Crystal	Symmetry	System	Theory	Remark	Result	experiment
BiLa$_3$Cs$_2$Te$_4$	Immm	-	r2SCAN+rVV10	-	magnetic moment 0.00 μB/atom	-
Bi2MnS4	C2/m	-	r2SCAN+rVV10	-	elastic shear modulus 20 GPa; modulus of elasticity in tension 51 GPa	-
Cu2CdSiS4	Pmn21	-	DFT-r2SCAN	-	elastic shear modulus 31 GPa; modulus of elasticity in tension 82 GPa	-
rock-salt MgS	Fm-3m	-	HSEsol	-	average volume per atom 17.2 Å^3/atom	volume 17.61 Å³/atom (diffraction)
Cs8(SH)4(SeH)3F	Pm	(120) surface	r2SCAN+rVV10	-	surface energy γ 0.27 J m⁻²	-
Al$_4$MgB$_2$O$_{10}$	P2$_1$/c	-	DFT-HSE06	-	calculated E$_g$^dir 8.12 eV	-
CuGe$_2$	Cmcm	-	DFT-r2SCAN	-	elastic shear modulus 33 GPa; modulus of elasticity in tension 86 GPa	-
TlCd$_8$Ag$_2$La	I4$_1$/amd	-	DFT-r2SCAN	-	magnetic moment 0.00 μB/atom	-
Tl2GeO3	Cmc21	-	DFT-r2SCAN	-	formation energy from the elements -1.32 eV per atom	-
Zr$_2$WO$_{12}$P$_2$	Pbcn	-	DFT-r2SCAN	-	calculated band-gap energy 4.19 eV	-
Ag$_{24}$CO$_{32}$As$_6$S	R3	-	DFT-HSE06	-	calculated band-gap energy 1.24 eV	-
VSc$_2$C$_2$	P$\bar{3}$m1	-	DFT-r2SCAN	-	magnetic moment 0.00 μB/atom	-
ZnCd$_3$Te$_4$	P3m1	-	HSE06 with spin-orbit coupling	-	difference between the direct and fundamental band gaps (HSE06+SOC) 0.00 eV; HSE06 band gap reduction due to spin-orbit coupling 0.31 eV	-
BiOI	R$\bar{3}$m	(0001) surface	r2SCAN+D4	-	surface energy γ 0.10 J m⁻²	-
Sr4GeP4	P-43n	(110) surface	DFT-r2SCAN	-	surface energy γ 0.96 J m⁻²	-
WHf$_2$B$_6$	R$\bar{3}$m	-	DFT-r2SCAN	-	elastic shear modulus 208 GPa; modulus of elasticity in tension 501 GPa	-
AlZn$_2$Cd$_2$LiS$_6$	P1	-	r2SCAN+rVV10	-	average volume per atom 21.1 Å^3/atom	-
AlAsO$_4$	P2/c	point defect H$_{i}$	the study of a defect in DD-RSH-CAM (with r2SCAN+rVV10's lattice and size correction)	-	DD-RSH-CAM donor level of H$_i$ below the conduction band minimum 1.29 eV; defect acceptor level above the VBM (DD-RSH-CAM) 5.29 eV; DD-RSH-CAM depth of the defect's deepest level from the nearer band edge 1.29 eV; E$_f$(H_i⁺) at the VBM (DD-RSH-CAM, relative to H$_2$ gas) -3.31 eV	-
AlTe	P$\bar{3}$m1	neutral point defect v$_{Al}$	r2SCAN+rVV10	-	ΔM$_{tot}$ per vacancy 0.00 Bohr magnetons	-
Ni$_9$Co	Cmc2$_1$	-	DFT-r2SCAN	-	density ρ 9.19 g/cc; energy relative to the most stable decomposition products 39 meV/atom; atomisation energy per atom 4.63 eV per atom; DOS at E$_F$ 1.13 per eV per atom	-
TcTi$_7$O$_{16}$	C2/c	-	DFT-HSE06	-	calculated band-gap energy 2.48 eV	-
La$_3$Te$_3$S	R3c	(02$\bar{2}$1) surface	DFT-r2SCAN	on the first side of (02−21), next to La	dissociative adsorption barrier of gas-phase NH$_3$ (r2SCAN) 0.08 eV; energy barrier for NH$_3$ dissociation from the molecularly adsorbed state (r²SCAN) 1.02 eV; DFT-r2SCAN transition-state energy for bond cleavage in NH$_3$ 0.08 eV; r2SCAN final-state (FS) energy of NH$_3$ split into neighbouring adsorbates -1.57 eV	-
Ba$_3$SiO	Cmcm	-	r2SCAN+rVV10	-	density ρ 4.73 g/cc; energy relative to the most stable decomposition products 101 meV/atom; atomisation energy per atom 4.21 eV per atom	-
Si$_2$SeS$_3$	Cccm	-	r2SCAN+rVV10	-	density ρ 2.54 g/cc; energy relative to the most stable decomposition products 15 meV/atom; atomisation energy per atom 4.26 eV per atom	-